{"compound": "InGa4As2Sb3", "space_group": "R3m", "system": "+2% biaxial strain in the (0001) plane", "method": "PBE+D3", "near-Fermi-level density of states (DOS, window half-width ≈ 0.2 eV) [states/eV per atom]": 0.035}
{"compound": "ordered AlP₀.₇₅As₀.₂₅", "space_group": "Amm2, no. 38", "system": "-3.6% biaxial (001) strain at constant perpendicular cell length", "method": "PBE0@PBE", "computed band gap Eg [eV]": 2.3}
{"compound": "WSSe", "space_group": "R3m, no. 160", "system": "under 3 GPa", "method": "GW (G₀W₀@PBE)", "computed band gap Eg [eV]": 1.0, "lab value": "WSSe (R3m): optical gap = 1.77 eV (film, 1 layer, 295 K, micro-photoluminescence peak)"}
{"compound": "Sr₃LaSi₈", "space_group": "R32, no. 155", "method": "SevenNet-0 (machine-learned potential)", "mean atomic volume [A^3/atom]": 23}
{"compound": "CsCl-type NiMn", "system": "+2% biaxial (001) strain at constant perpendicular cell length", "method": "PET-OMat-S (machine-learned potential)", "strain energy [meV per atom]": 9.481, "average in-plane stress (tensile positive) [GPa]": 5.869}
{"compound": "ordered In₀.₂₅Ga₀.₅Al₀.₂₅P", "space_group": "P4̄m2, no. 115", "system": "+4.5% uniaxial strain parallel to [001]", "method": "GGA-PBEsol", "remark": "doubtful", "mean clamped-ion dielectric constant": 10.52, "mean long-wavelength refractive index": 3.243}
{"compound": "Li₂Mg₃F₈", "space_group": "R3̄m, no. 166", "method": "rev-vdW-DF2", "density [g/cc]": 2.680, "average nearest-neighbor distance ⟨dNN⟩ [Å]": 1.986, "lattice parameter a [Å]": 5.925, "unit-cell parameter c [Å]": 14.60, "mean distance d_avg of the 6 nearest atoms from the Mg site [Å]": 1.989}
{"compound": "ordered Ga₀.₅Al₀.₅P", "space_group": "Pmn2₁, no. 31", "system": "under biaxial strain of +3% in the (001) plane", "method": "PET-OMAD-S+D3(BJ) (machine-learned potential)", "mean atomic volume [A^3/atom]": 20}
{"compound": "B3Al5N8", "space_group": "Pm", "method": "GGA-PBEsol", "remark": "doubtful", "electron band mass [m₀]": 0.88}
{"compound": "cubic PbTiO₃", "space_group": "Pm3̄m, no. 221", "method": "B3LYP", "computed band gap Eg [eV]": 3.0}
{"compound": "CdMnO₂", "space_group": "R3̄m, no. 166", "method": "GGA-PBE", "remark": "not the ground state", "lattice parameter a [Å]": 3.264, "unit-cell parameter c [Å]": 16.11, "density [g/cc]": 6.684, "average nearest-neighbor distance ⟨dNN⟩ [Å]": 2.273, "shortest Mn nearest-neighbour distance [Å]": 2.230, "distance from Mn to its farthest first-shell neighbor [Å]": 2.230}
{"compound": "TiAl₅", "space_group": "P3̄m1, no. 164", "method": "r²SCAN", "bulk elastic modulus [GPa]": 97}
{"compound": "TiPdCo₂Si₄", "space_group": "Pm, no. 6", "system": "under 8 GPa", "method": "GGA-PBEsol", "near-Fermi-level density of states (DOS, window half-width ≈ 0.2 eV) [states/eV per atom]": 0.538}
{"compound": "CoNi₃Si₂", "space_group": "Pmc2₁, no. 26", "method": "LDA", "mean atomic volume [A^3/atom]": 10}
{"compound": "Ir₆PtNi", "space_group": "P6̄m2, no. 187", "method": "r²SCAN", "remark": "doubtful: it includes the strain energy of another functional's geometry", "formation enthalpy [eV/atom]": 0.2}
{"compound": "ordered Hf₀.₅Ti₀.₅O₂", "space_group": "Cm, no. 8", "system": "+3% biaxial (010) strain at constant perpendicular cell length", "method": "r²SCAN", "average nearest-neighbor distance ⟨dNN⟩ [Å]": 1.924, "shortest O nearest-neighbour distance [Å]": 1.749, "distance from O to its farthest first-shell neighbor [Å]": 2.437}
{"compound": "ordered Hf₀.₅Ti₀.₅N", "space_group": "P4/mmm, no. 123", "method": "PET-MAD-S 1.6 (machine-learned potential)", "lowest zone-centre optic mode frequency (negative when imaginary) [1/cm]": 164.9}
{"compound": "BaAlGeH", "space_group": "P3m1", "system": "-2.25% uniaxial strain along [0001]", "method": "GGA-PBEsol", "mean lateral strain ε_lat [%]": 0.384}
{"compound": "AgGaSeTe", "space_group": "Cm, no. 8", "system": "-2.4% uniaxial strain parallel to [001]", "method": "PET-MAD-S 1.6 (machine-learned potential)", "mean atomic volume [A^3/atom]": 23}
{"compound": "hcp Cu", "system": "+2.4% biaxial (112̄0) strain at constant perpendicular cell length", "method": "PET-OMat-S (machine-learned potential)", "lowest zone-centre optic mode frequency (negative when imaginary) [1/cm]": 84.23}
{"compound": "NaSb", "space_group": "P2₁/c, no. 14", "method": "r2SCAN+D4", "remark": "doubtful: it includes the strain energy of another functional's geometry", "formation enthalpy [eV/atom]": -0.4, "lab value": "formation enthalpy = -64 kJ/mol (298 K, thermochemical tables)"}
{"compound": "rock-salt AgCl", "space_group": "Fm-3m", "system": "-1.5% uniaxial strain along [110]", "method": "LDA", "strain energy [meV per atom]": 0.165, "uniaxial stress σ (positive in tension) [GPa]": -0.199}
{"compound": "Sn6Si5C", "space_group": "P3m1", "method": "GGA-PBEsol", "near-Fermi-level density of states (DOS, window half-width ≈ 0.4 eV) [states/eV per atom]": 0.263}
{"compound": "ZnGeN2", "space_group": "P3m1", "system": "+1.6% uniaxial strain along [11-20]", "method": "GGA-PBE", "strain energy [meV per atom]": 1.525, "uniaxial stress σ (positive in tension) [GPa]": 3.028}